Calculated properties

Within r²SCAN+rVV10 shifted to the HSE06 gap, C14H14N2O4Zn in P-1, #2 is found to have a refractive index for 589 nm light polarised at an angle of 43° to the a-axis of 1.55, a refractive index for 589 nm light polarised at an angle of 48° to the a-axis of 1.83 and a refractive index (589 nm, 51° from c) of 1.89.

Rb2PtBr3Cl in Amm2, #38 was studied in r²SCAN+rVV10 shifted to the HSE06 gap, where its refractive index at 589 nm for light polarized along a equals 1.68, its nb(589 nm) equals 1.91 and its nc(589 nm) equals 1.87.

CdSnBr4 in C2/m, #12 was studied in r²SCAN+rVV10 shifted to the HSE06 gap, where its refractive index at 589 nm nearly parallel to a* equals 2.23, its nb(589 nm) equals 2.30 and its refractive index (589 nm, 7° from c) equals 2.34.

Within r²SCAN+rVV10 shifted to the HSE06 gap, Rb2K2OI2 in I4/mmm, #139 is found to have a n(E ⊥ c) at 589 nm of 1.74 and a nc(589 nm) of 1.79.

Within r²SCAN+rVV10 shifted to the HSE06 gap, CaY2Se2S2 in P2/m, #10 is found to have a refractive index along c* at a wavelength of 589 nm of 2.44, a nb(589 nm) of 2.53 and a refractive index at 589 nm for light polarized along a of 2.54.

Ca2Ti6O11N2 in Cm, #8 was studied in r²SCAN shifted to the HSE06 gap, where its refractive index for 589 nm light polarised at an angle of 24° to the a-axis equals 2.26, its refractive index (589 nm, 34° from c) equals 2.42 and its nb(589 nm) equals 2.58.

Within r²SCAN+rVV10 shifted to the HSE06 gap, As2Te3O11 in P-1, #2 is found to have a refractive index at 589 nm for light polarized at 51° to b of 1.90, a refractive index (589 nm, 39° from c) of 2.12 and a refractive index for 589 nm light polarised at an angle of 21° to the a-axis of 2.13.

Sr5Ta4O15 in P-3m1, #164 was studied in r²SCAN shifted to the HSE06 gap, where its n(E ⊥ c) at 589 nm equals 2.09 and its nc(589 nm) equals 2.01.

Within r²SCAN shifted to the HSE06 gap, calcium dihydroxide-II is found to have a refractive index (589 nm, 14° from c) of 1.64, a nb(589 nm) of 1.65 and a refractive index for 589 nm light polarised at an angle of 29° to the a-axis of 1.66. When Ca(OH)2 (P-3m1) is measured, the refractive index is 1.574 (at 589 nm, in the basal plane).

Within r²SCAN+rVV10 shifted to the HSE06 gap, Na3Pm2BiTe6 in C2/m, #12 is found to have a refractive index along c* at a wavelength of 589 nm of 3.11, a nb(589 nm) of 3.45 and a refractive index at 589 nm for light polarized along a of 3.46.

Na3Mg(CO3)(PO4) in P21/m was studied in r²SCAN shifted to the HSE06 gap, where its nb(589 nm) equals 1.50, its refractive index at 589 nm nearly parallel to a* equals 1.57 and its refractive index (589 nm, 8° from c) equals 1.57. Experimentally, Na3Mg(CO3)(PO4) (P21/m) has a refractive index of 1.546 (bradleyite, single crystal, at 589 nm).

β-dirubidium oxalate was studied in r²SCAN shifted to the HSE06 gap, where its refractive index at 589 nm for light polarized along a equals 1.67, its nb(589 nm) equals 1.61 and its nc(589 nm) equals 1.47.